Task: estimate the LDA result for a sheet of CrPS4.
Answer: largest spin moment on one atom 2.602 μB

Task: estimate the PBE result for Ru<sub>2</sub>CaSrO<sub>6</sub> in P4/mmm, tetragonal.
Answer: largest spin moment on one atom 1.388 μB

Q: What does r2SCAN give for VNiCaO<sub>4</sub> in Pmmn, orthorhombic?
A: The largest spin moment on one atom is 1.600 μB.

Task: estimate the PBEsol result for CeB6 in Pm-3m.
Answer: largest spin moment on one atom 0.487 μB
When it is measured, the ordered moment is 0.7 μB (CaB6 type, for Ce, 1.3 K).

Q: What does HSE06 give for VFeP2S6 in C2?
A: The largest spin moment on one atom is 3.460 μB.

Q: What does r²SCAN0 give for SnNiBr<sub>6</sub> in R3, rhombohedral?
A: The largest spin moment on one atom is 1.669 μB.

Task: estimate the LDA result for ilmenite-type manganese metastannate (-1.5% biaxial strain in the (0001) plane).
Answer: largest spin moment on one atom 4.724 μB

Q: What does PBE give for FeRbTe<sub>2</sub> in C2/c, monoclinic (+0.75% biaxial strain in the (100) plane)?
A: The largest spin moment on one atom is 2.945 μB, the energy relative to the unstrained cell is 0.253 meV/atom and the mean in-plane stress, positive in tension is 0.166 GPa.

Task: estimate the LDA+U result for rhombohedral bismuth iron oxide in R3c, rhombohedral (+3% uniaxial strain along [0001]) (remark: not the ground state).
Answer: largest spin moment on one atom 4.115 μB
Experiment gives BiFeO3 (R3c) an ordered moment of 3.9 μB (for Fe, give or take 0.2, including the spin that spreads onto neighbouring oxygen, at 5 K, by inelastic neutron scattering, on a single crystal).

Task: estimate the r2SCAN result for VCo<sub>6</sub>O<sub>8</sub> in R-3m, rhombohedral.
Answer: largest spin moment on one atom 2.620 μB

Q: What does r2SCAN give for IrVSr<sub>2</sub>O<sub>6</sub> in C2/m, monoclinic?
A: The largest spin moment on one atom is 0.000 μB.

Task: estimate the PBE result for V<sub>2</sub>Nb<sub>4</sub>Mg<sub>7</sub> in R-3m, rhombohedral.
Answer: largest spin moment on one atom 0.000 μB

Q: What does BLYP+U give for cubic rubidium trifluoromanganate (-4.5% biaxial strain in the (001) plane)?
A: The largest spin moment on one atom is 4.609 μB.

Q: What does PBE+U give for GaMn<sub>3</sub>Li<sub>2</sub>O<sub>8</sub> in P2/c, monoclinic?
A: The largest spin moment on one atom is 3.900 μB.

Task: estimate the r2SCAN result for CrMg<sub>2</sub>PO<sub>6</sub> in Cmcm, orthorhombic.
Answer: largest spin moment on one atom 2.850 μB

Task: estimate the r2SCAN result for CrKSi<sub>3</sub>O<sub>8</sub> in P-1, triclinic.
Answer: largest spin moment on one atom 2.860 μB

Q: What does optB88-vdW give for VBrCl in Cm (-0.5% uniaxial strain along [100])?
A: The largest spin moment on one atom is 2.720 μB.

Task: estimate the PBE result for Co<sub>6</sub>SrSi<sub>6</sub> in Ibam, orthorhombic.
Answer: largest spin moment on one atom 0.000 μB

Q: What does PBE+U give for Cr<sub>3</sub>TiLi<sub>4</sub>O<sub>8</sub> in C2/m, monoclinic?
A: The largest spin moment on one atom is 3.010 μB.

Q: What does r2SCAN give for V<sub>2</sub>ZnCdO<sub>7</sub> in Ima2, orthorhombic?
A: The largest spin moment on one atom is 0.000 μB.

Task: estimate the PBE+U result for VLu<sub>3</sub>O<sub>7</sub> in C222<sub>1</sub>, orthorhombic.
Answer: largest spin moment on one atom 0.000 μB

Task: estimate the PBE result for CrNaSe<sub>2</sub> in R-3m, rhombohedral.
Answer: largest spin moment on one atom 2.828 μB
In experiments on it, the ordered moment is 2.36 μB (for Cr, powder neutron diffraction).

Task: estimate the PBE result for Fe<sub>2</sub>BiScO<sub>6</sub> in R3, rhombohedral (spins alternating (0001) planes).
Answer: largest spin moment on one atom 3.513 μB and energy relative to the ferromagnetic start -344.8 meV per Fe atom

Q: What does PBE+U give for rock-salt europous oxide (+1% uniaxial strain along [111], other dimensions held)?
A: The largest spin moment on one atom is 6.849 μB.
In the lab, unstrained EuO (rock salt, Fm-3m) shows an ordered moment of 6.9 μB (for Eu).